Simulation summary

When Na₂ZnGe₂Se₆ (I4/mcm, #140) (structure relaxed with r2SCAN+rVV10) is calculated with evGW0, the calculated minimum direct band gap is 3.15 eV.
We ran HLE17 on calcite-type FeBO₃ (based on the r²SCAN + U crystal structure) and found that its calculated minimum direct band gap is 1.75 eV.
Experimentally, MgO (Fm-3m) has a band gap of 7.77 eV (rocksalt, 300 K). When MgO (Fm-3m) is calculated with rev-vdW-DF2, the calculated minimum direct band gap is 4.69 eV.
Experiment gives RuSb2 (Pnnm) a smallest direct gap of 0.79 eV (orthorhombic marcasite-type, single crystal, along c, infrared reflectivity). When marcasite-type RuSb2 (Pnnm) (on the r2SCAN structure) is calculated with PBEsol-1/2, the calculated minimum direct band gap is 0.65 eV.
When B1 CaTe is calculated with r2SCAN, corrected for spin-orbit coupling, the calculated minimum direct band gap is 2.83 eV.
When rock-salt EuSe (Fm-3m, #225) is calculated with HSE, the calculated minimum direct band gap is 1.26 eV.
We ran QSGW on Ag₂PdO₂ (Immm, #71) (single point on the r2SCAN geometry) and found that its calculated minimum direct band gap is 2.56 eV.
Experiment gives BaTiO3 (P4mm) a smallest direct gap of 3.05 eV (tetragonal, single crystal, 298 K, from k^2 extrapolation, optical absorption edge). We ran B3LYP on tetragonal BaTiO3 (P4mm) (on the r2SCAN structure) and found that its calculated minimum direct band gap is 4.06 eV.